First-principles data

We ran MACE-MPA-0 (machine-learned potential) on trigonal CdBeSSe (#156) and found that its Hill-averaged shear modulus G_H is 22.85 GPa, its VRH Young's modulus is 60.57 GPa, its elastic stiffness c11 is 72.28 GPa, its elastic stiffness c12 is 38.65 GPa, its elastic stiffness c13 is 45.17 GPa and its elastic stiffness c33 is 147.2 GPa. When orthorhombic InGa3NAs3 (#25) is calculated with PBE, the density is 5.423 g/cm3, the average nearest-neighbor distance is 2.258 Å, the unit-cell edge length a is 3.960 Å, the cell parameter along the b axis is 7.856 Å, the c-axis lattice parameter is 5.540 Å and the mean N-site bond distance (CN = 4) is 2.151 Å. When rock-salt zirconium mononitride is calculated with PBE, the V/N is 12 Å^3/atom. When it is measured, the volume is 11.99 Å³/atom (diffraction). When ZrTiO4 (Cmmm) (-0.75% uniaxial strain along [001]) is calculated with rigid-ion Morse (force field), the V/N is 12 Å^3/atom. When rock-salt InN (Fm-3m) is calculated with LAK, the bulk modulus is 168 GPa. Experimentally, it has a bulk modulus of 163 GPa (rock-salt, high-pressure phase, zero-pressure value, energy-dispersive XRD). When tetragonal WCoAl2 (#123) is calculated with PBEsol, the average DOS within approximately ±0.2 eV of the Fermi level is 0.533 states/eV per atom, the mean carrier speed at the Fermi energy is 4.114 10⁵ m/s, the Hill-averaged shear modulus G_H is 81.86 GPa, the VRH Young's modulus is 215.9 GPa, the elastic stiffness c11 is 384.7 GPa and the elastic stiffness c12 is 76.39 GPa. When hexagonal Na6CS (#187) (cell parameters taken from Na6CSe) is calculated with PBEsol, the average DOS within approximately ±0.2 eV of the Fermi level is 0.243 states/eV per atom. We ran revPBE on tetragonal NaYBi6 (#123) ((001) biaxial strain, ε = -1%) (remark: doubtful: it relaxed to a cell whose proportions differ from the given one's by over 8%) and found that its V/N is 32 Å^3/atom.